Simulation summary

HSEsol gives BaCu2O4 [No. 74] a mean atomic volume of 15 Å³ per atom. r2SCAN predicts that GaIr(BO3)2 [No. 148] has a mean atomic volume of 9 Å³ per atom. r2SCAN+rVV10 gives RbLaSi2Te2O12 [C2] a mean atomic volume of 15 Å³ per atom. r2SCAN predicts that NaSrTeF [No. 129] has a mean atomic volume of 25 Å³ per atom. r2SCAN predicts that Ti2Nb3O7(PO4)3 [No. 13] has a mean atomic volume of 12 Å³ per atom. HSE06 gives MgNi2O3 [Immm] a mean atomic volume of 9 Å³ per atom. r2SCAN predicts that NaDyMgSe3 [P21/c] has a mean atomic volume of 24 Å³ per atom. r2SCAN gives ZrHg2Al5 [No. 51] a mean atomic volume of 19 Å³ per atom. r2SCAN+rVV10 gives TcGa31Sn8Sb16Te7I [Cm] a mean atomic volume of 29 Å³ per atom. HSE06 predicts that cubic BaZrO3 [Pm-3m] has a mean atomic volume of 15 Å³ per atom. In experiments on it, the volume is 14.73 Å³/atom (diffraction). r2SCAN predicts that V8Fe23CuB32 [No. 25] (NSP calculation) has a mean atomic volume of 8 Å³ per atom. r2SCAN+rVV10 gives Sr3In2O5Cl2 [No. 136] a mean atomic volume of 17 Å³ per atom. r2SCAN+rVV10 gives CsCdZn3Ga3Al2Te3Se9 [No. 1] a mean atomic volume of 27 Å³ per atom. r2SCAN predicts that Cs3GaCrN4 [No. 52] has a mean atomic volume of 21 Å³ per atom. HSE06 gives rutile PdF2 a mean atomic volume of 14 Å³ per atom. In the lab, it shows a volume of 13.87 Å³/atom (diffraction). r2SCAN+rVV10 gives LaBi7Se12 [P21/m] a mean atomic volume of 28 Å³ per atom.